DFT results

Hf3Zr2O10 (I4/mmm), -1.5% biaxial strain in the (001) plane | r²SCAN | computed E_g^dir 3.984 eV
HfSiO4 (hafnium silicate) (F-43m) | LDA (remark: doubtful) | harmonic average of the effective mass of holes over crystal directions 1.868 m₀
TiSi (titanium monosilicide) (Cmmm), -2% strain applied along the [001] axis | PBE | computed energy gap 0.00 eV [measured: unstrained TiSi (Pnma): band gap = 0 eV (metallic, no gap)]
LuBiTa2Se8 (Cm) | PET-MAD-S 1.6 (machine-learned potential) | formation energy per atom -0.78 eV atom⁻¹
Hf3SnO8 (Amm2) | PBE | cell volume per atom 11.4 Å³/atom
Zr3TiSnAl3 (Pm) | PBEsol (remark: doubtful) | density of states at the Fermi level 0.602 states/eV per atom
ordered Ge0.5Si2.5N4 (Pm) | LDA | computed E_g^dir 4.126 eV
wurtzite AlN (P63mc) | PBE | formation energy per atom -1.41 eV atom⁻¹ [measured: formation enthalpy = -76.5 kcal/mol (298 K)]
MgCd2Zn3O6 (Cm), +3.6% biaxial strain in the (100) plane, other dimensions held | PBEsol | CBM effective mass 0.11 m₀
CdZnSeTe (P3m1) | PET-OMat-S (machine-learned potential) | cell volume per atom 29.7 Å³/atom
BiSe (P21/c) | PET-OMAD-S (machine-learned potential) (remark: doubtful: it includes the strain energy of another functional's geometry) | formation energy per atom -0.19 eV atom⁻¹ [measured: BiSe (P-3m1): formation enthalpy = -44 kJ/mol (298.15 K, solution calorimetry)]
fcc Ir (Fm-3m) | PBEsol | average DOS within approximately ±0.2 eV of the Fermi level 0.893 states/eV per atom | avg. Fermi velocity v_F 8.022 10⁵ m/s | G_H 243.2 GPa | isotropic Young's modulus in the Voigt–Reuss–Hill (VRH) scheme 604.5 GPa | single-crystal elastic constant C11 646.6 GPa | single-crystal elastic constant C12 264.0 GPa [measured: shear modulus = 214 GPa, Young's modulus = 517 GPa, C11 = 596 GPa (0 K), C12 = 242 GPa (single crystal, 300 K)]